We ran DFT-r2SCAN on Ta3W8N16 (P-3m1) (no spin) and found that its atomic volume is 11.4 Å^3/atom. When a (103) slab of NiRhPt2 intermetallic (P4/mmm) is calculated with DFT-r2SCAN, the surface energy σ is 2.05 J/m^2. When Sr5Cu12HgSi6Se24 (C2) is calculated with r2SCANh, the formation enthalpy is -0.80 eV/atom. We ran DFT-r2SCAN on Li7CuF8 (Fm-3m) and found that its ρ is 3.20 g/cc, its E_compound − E_competing phases is 90 meV per atom and its cohesive energy Ec is 4.23 eV/atom. We ran DFT-r2SCAN on a (001) slab of C11b MoGe2 and found that its surface energy σ is 1.55 J/m^2. When RbScTe2 (R-3m) (no spin) is calculated with r2SCAN+rVV10, the atomic volume is 33.8 Å^3/atom. When Tb3Pd3Ga8 intermetallic (Cmcm) is calculated with DFT-r2SCAN (remark: 4f levels left out), the theoretical VBM–CBM gap is 0.00 eV. When RaAg2GeS4 (I222) is calculated with DFT-HSE06, the theoretical VBM–CBM gap is 1.77 eV. We ran r2SCAN+rVV10 on CdSnAs2 (cadmium tin arsenide) (P2/m) and found that its atomic volume is 27.6 Å^3/atom. We ran DFT-r2SCAN on Sc17Mo3TcO35F (P1) (remark: the magnetic order is undecided) and found that its highest magnetic moment on any atom is 1.69 μ_B, its saturation magnetic polarisation Js is 0.00 T and its energy change from FM to the most stable non-FM ordering is -1 meV per magnetic atom. We ran DFT-r2SCAN on Ni5Pt3O12 (nickel platinum oxide) (R3c) (remark: the magnetic order is undecided) and found that its magnetization M is 0.40 μ_B/atom. When interstitial H in CuHgBe2InTe5 (C2221) is calculated with r2SCAN, against HSE06's band edges, the donor transition level below the conduction band minimum is 1.04 eV, the acceptor level above the VBM is 0.44 eV, the trap depth of the deepest defect level, relative to the nearest band edge is 0.44 eV and the formation energy of interstitial H⁺ with the Fermi level at the valence band maximum is 1.33 eV. When TiCuGe (titanium copper germanide) (I4/mmm) is calculated with DFT-r2SCAN, the bulk modulus B0 is 147 GPa. When SrRuO3 (strontium ruthenium oxide) (R-3) is calculated with DFT-r2SCAN, the bulk modulus B0 is 132 GPa. In the lab, SrRuO3 (Pnma) shows a bulk modulus of 171.7 GPa (polycrystal, 97% dense, ultrasonic pulse-echo). When V3WNi2N (vanadium tungsten nickel nitride) (Fd-3m) is calculated with DFT-r2SCAN, the theoretical VBM–CBM gap is 0.00 eV. We ran DFT-r2SCAN on AuGaO2 (gold gallium oxide) (P63/mmc) and found that its formation enthalpy is -1.33 eV/atom.